Simulation summary

Compound  Symmetry  Case  Functional  Remark  Result  experiment
trigonal Ga₇AlTe₃Se₅  P3m1  Br_Se center (site 2 of 5), 1 in 15  r²SCAN+D3(BJ)  -  substitutional energy 1.59 eV  -
monoclinic TlSbP₂S₆  P2₁  In_Tl center, 1 in 4  r²SCAN  -  computed width of the largest electronic gap close to E_F 2.000 eV; computed HOMO-LUMO gap 2.000 eV  undoped TlSbP2S6 (P21): band gap = 2.34 eV (powder, diffuse reflectance)
hexagonal Bi₃Se₃O  P6₃/m  -  SevenNet-0 (machine-learned potential)  -  lowest optical phonon frequency at Γ (imaginary shown as negative) -27.89 cm⁻¹  -
trigonal magnesium yttrium nickel silicide MgYNi₂Si₂(112̄0) surface  P3̄m1  4.0 Å film  BLYP  doubtful: it includes the strain energy of another functional's geometry  surface energy per unit area 1.12 J/m^2  -
Mg2Sc6N  Fm-3m  (111) surface, 20.9 Å film  r²SCAN  -  surface energy per unit area 1.28 J/m^2  -
monoclinic nickel aluminum phosphide Ni₂AlP(010) surface  P2₁/c  8.2 Å film  MACE-MPA-0 (machine-learned potential)  -  surface energy per unit area 1.47 J/m^2  -
tetragonal yttrium iridium platinum silicide YIrPtSi₂  P4/nmm  Pt_Ir× center, 40-atom cell  vdW-DF  -  DOS within ~0.4 eV of E_F 0.343 states/eV per atom  -
monoclinic SO₃  P2₁/c  Sb_S center, 25% Sb  rVV10  -  computed width of the largest electronic gap close to E_F 1.881 eV; computed HOMO-LUMO gap 0.136 eV  -
KBaBi  P63/mmc  (11-20) surface, 12.1 Å film  vdW-DF2  doubtful  electron work function 3.18 eV  -
trigonal barium iridium palladium oxide BaIrPdO₆(112̄0) surface  P312  7.8 Å film  GGA-PBEsol  doubtful  DOS within ~0.2 eV of E_F 0.698 states/eV per atom; spin polarization around the Fermi energy -14.66 %  -
orthorhombic intermetallic Sr₂Zn₅Sn₃  Cmm2  Ca_Sr center (next to 4 Sn and 12 Zn), 1 in 6  r²SCAN  -  unit-cell edge length a 6.298 angstrom; b 6.307 angstrom; unit-cell parameter c 11.59 angstrom; mean dopant-site bond length (CN = 16) 3.478 angstrom; atomic volume change ΔΩ/Ω_0 -0.920 %  -
monoclinic Ti₈C₃N₂  C2/m  -  LDA  doubtful: it includes the strain energy of another functional's geometry  E_f -1.25 eV atom⁻¹  -
tetragonal intermetallic FeCo₂Ni₂  I4mm  -  EAM (force field)  -  bulk modulus 164 GPa  -
Li6AsSb  P-6m2  (11-20) surface, 6.7 Å film  BLYP  -  electron affinity χ 2.65 eV  -
triclinic La₆CN₂(110) surface  P1̄  6.2 Å film  HSE  -  computed band gap 0.00 eV  -
monoclinic intermetallic Nb₁₀Mo(001) surface  C2/m  12.3 Å film  GGA-PBEsol  -  DOS within ~0.2 eV of E_F 1.165 states/eV per atom  -
WMo2SnS8  Pm  -  rev-vdW-DF2  -  E_f -0.72 eV atom⁻¹  -
cubic potassium scandium ruthenium oxide K₂ScRuO₆  Fm3̄m  La_Sc center, 1 in 4  r²SCAN+SOC  -  substitutional energy 2.11 eV  -
cubic intermetallic MgTaRuIr  F4̄3m  -  BLYP  -  computed HOMO-LUMO gap 0.000 eV  -
orthorhombic calcium tin oxide Ca₂SnO₄(100) surface  Pbam  5.7 Å film  HSE  -  surface energy per unit area 1.68 J/m^2  -
UO₂Cl  -  2D sheet  TASK  -  max. atomic spin moment m_s 1.144 μ_B  -
rhombohedral hafnium indium nitride Hf₂InN  R3m  Vac_Hf× center (site 2 of 2), 28-atom cell  r²SCAN+D3(BJ)-ATM  -  DOS within ~0.4 eV of E_F 0.339 states/eV per atom  -
tetragonal ordered Ta₀.₅Nb₂.₅W(100) surface  I4/mmm  11.4 Å film  r²SCAN  -  surface energy per unit area 2.54 J/m^2  -
HfGeO4  I41/a  -  HSE  -  unit-cell edge length a 4.852 angstrom; unit-cell parameter c 10.51 angstrom; ρ 8.460 g cm⁻³; mean NN distance 1.828 angstrom; minimum distance between any two atoms 1.768 angstrom  a = 4.862 Å (scheelite, X-ray diffraction)